Compound	Space group	System	Functional	Remark	Result	experiment
tetragonal Sc4ZrN4	I4/m, #87	-	DFT-r2SCAN	-	phonon contribution to the basal-plane electrical resistivity at 300 K 23.59 μΩ-cm; ρph(300 K) along c 38.77 μΩ-cm; electron-phonon coupling constant λ 0.283; electron mean free path at 300 K 8.673 nm	-
tetragonal YScAuAg	P4mm, #99	-	DFT-PBEsol	doubtful	phonon contribution to the basal-plane electrical resistivity at 300 K 28.71 μΩ-cm	-
rhombohedral Pt3In2S2	R-3m, #166	using the Rh3In2S2 cell parameters	DFT-PBEsol	-	phonon contribution to the basal-plane electrical resistivity at 300 K 58.16 μΩ-cm; ρph(300 K) along c 51.82 μΩ-cm; electron-phonon coupling constant λ 0.364; electron mean free path at 300 K 5.189 nm	-
tetragonal SrPdCuGe2	I-4m2, #119	-	DFT-r2SCAN	-	phonon contribution to the basal-plane electrical resistivity at 300 K 27.94 μΩ-cm; ρph(300 K) along c 17.42 μΩ-cm; electron-phonon coupling constant λ 0.644; electron mean free path at 300 K 5.755 nm	-
rhombohedral Hf2GaC	R-3m, #166	-	DFT-r2SCAN	-	phonon contribution to the basal-plane electrical resistivity at 300 K 13.60 μΩ-cm; ρph(300 K) along c 44.69 μΩ-cm; electron-phonon coupling constant λ 0.317; electron mean free path at 300 K 9.988 nm	-
L11 PdAg	R-3m, #166	-	DFT-r2SCAN	-	phonon contribution to the basal-plane electrical resistivity at 300 K 3.381 μΩ-cm; ρph(300 K) along c 2.193 μΩ-cm; electron-phonon coupling constant λ 0.135; electron mean free path at 300 K 46.44 nm	-
rhombohedral Ba2ZnSi	R3m, #160	-	DFT-r2SCAN	doubtful	phonon contribution to the basal-plane electrical resistivity at 300 K 69.98 μΩ-cm; ρph(300 K) along c 106.9 μΩ-cm; electron-phonon coupling constant λ 0.347; electron mean free path at 300 K 7.508 nm	-
Ti2InN MAX phase	-	-	DFT-PBEsol	-	phonon contribution to the basal-plane electrical resistivity at 300 K 32.12 μΩ-cm; ρph(300 K) along c 32.48 μΩ-cm; electron-phonon coupling constant λ 0.420; electron mean free path at 300 K 7.600 nm	-
tetragonal La2AgAl7	P4mm, #99	-	DFT-r2SCAN	-	phonon contribution to the basal-plane electrical resistivity at 300 K 36.95 μΩ-cm; ρph(300 K) along c 70.43 μΩ-cm; electron-phonon coupling constant λ 0.227; electron mean free path at 300 K 10.48 nm	-
V2AlC	R3m	-	DFT-r2SCAN	-	phonon contribution to the basal-plane electrical resistivity at 300 K 14.23 μΩ-cm; ρph(300 K) along c 68.35 μΩ-cm; electron-phonon coupling constant λ 0.406; electron mean free path at 300 K 6.673 nm	V2AlC (MAX phase): resistivity = 25 μΩ cm (300 K, residual resistivity ratio 7.1); V2AlC (P63/mmc): resistivity = 80 μΩ cm (polycrystal, 295 K, four-probe)
tetragonal Au3AgCu2	P4/mmm, #123	using the Pd3AgCu2 cell parameters	DFT-r2SCAN	-	phonon contribution to the basal-plane electrical resistivity at 300 K 2.070 μΩ-cm; ρph(300 K) along c 2.639 μΩ-cm; electron-phonon coupling constant λ 0.162; electron mean free path at 300 K 38.59 nm	-
hexagonal Pt3Ag	P-6m2, #187	-	DFT-r2SCAN	-	phonon contribution to the basal-plane electrical resistivity at 300 K 9.520 μΩ-cm; ρph(300 K) along c 19.26 μΩ-cm; electron-phonon coupling constant λ 0.482; electron mean free path at 300 K 6.718 nm	-
hexagonal MgHf4InC2	P-6m2, #187	-	DFT-r2SCAN	-	phonon contribution to the basal-plane electrical resistivity at 300 K 12.55 μΩ-cm; ρph(300 K) along c 92.61 μΩ-cm; electron-phonon coupling constant λ 0.239; electron mean free path at 300 K 10.28 nm	-
trigonal RhNi2Al3	P-3m1, #164	-	DFT-r2SCAN	-	phonon contribution to the basal-plane electrical resistivity at 300 K 10.86 μΩ-cm; ρph(300 K) along c 10.37 μΩ-cm; electron-phonon coupling constant λ 0.436; electron mean free path at 300 K 12.24 nm	-
SrAuGa3	I4mm	-	DFT-r2SCAN	-	phonon contribution to the basal-plane electrical resistivity at 300 K 14.69 μΩ-cm; ρph(300 K) along c 19.59 μΩ-cm; electron-phonon coupling constant λ 0.498; electron mean free path at 300 K 8.653 nm	-
tetragonal V5RuGa2	P-4m2, #115	-	DFT-r2SCAN	doubtful	phonon contribution to the basal-plane electrical resistivity at 300 K 124.2 μΩ-cm; ρph(300 K) along c 265.9 μΩ-cm; electron-phonon coupling constant λ 0.971; electron mean free path at 300 K 1.012 nm	-
tetragonal HfTa2Al4	I4/mmm, #139	-	DFT-r2SCAN	-	phonon contribution to the basal-plane electrical resistivity at 300 K 44.97 μΩ-cm; ρph(300 K) along c 39.15 μΩ-cm; electron-phonon coupling constant λ 0.232; electron mean free path at 300 K 10.57 nm	-
PtNiAl2	P4/mmm	-	DFT-r2SCAN	-	phonon contribution to the basal-plane electrical resistivity at 300 K 11.40 μΩ-cm; ρph(300 K) along c 13.83 μΩ-cm; electron-phonon coupling constant λ 0.661; electron mean free path at 300 K 11.73 nm	-
tetragonal TaRhRu2	I-4m2, #119	using the TaRhCu2 cell parameters	DFT-PBEsol	-	phonon contribution to the basal-plane electrical resistivity at 300 K 12.82 μΩ-cm; ρph(300 K) along c 12.01 μΩ-cm; electron mean free path at 300 K 6.047 nm	-
hexagonal Ni3Sb	P63/mmc, #194	-	DFT-PBEsol	-	phonon contribution to the basal-plane electrical resistivity at 300 K 24.57 μΩ-cm; ρph(300 K) along c 10.27 μΩ-cm; electron-phonon coupling constant λ 0.236; electron mean free path at 300 K 6.430 nm	-
trigonal CaIn2Sn2	P-3m1, #164	-	DFT-PBEsol	-	phonon contribution to the basal-plane electrical resistivity at 300 K 34.30 μΩ-cm; ρph(300 K) along c 71.86 μΩ-cm; electron-phonon coupling constant λ 0.449; electron mean free path at 300 K 7.777 nm	-
hexagonal TiAlSi	P-62m, #189	using the ScAlSi cell parameters	DFT-PBEsol	-	phonon contribution to the basal-plane electrical resistivity at 300 K 118.0 μΩ-cm; ρph(300 K) along c 106.0 μΩ-cm; electron-phonon coupling constant λ 0.978; electron mean free path at 300 K 2.389 nm	-
hexagonal HfVCS	P-6m2, #187	-	DFT-r2SCAN	-	phonon contribution to the basal-plane electrical resistivity at 300 K 53.24 μΩ-cm; ρph(300 K) along c 117.2 μΩ-cm; electron-phonon coupling constant λ 0.845; electron mean free path at 300 K 2.288 nm	-
rhombohedral nickel carbide	-	-	DFT-PBEsol	-	phonon contribution to the basal-plane electrical resistivity at 300 K 30.47 μΩ-cm; ρph(300 K) along c 20.20 μΩ-cm; electron-phonon coupling constant λ 0.326; electron mean free path at 300 K 4.481 nm	-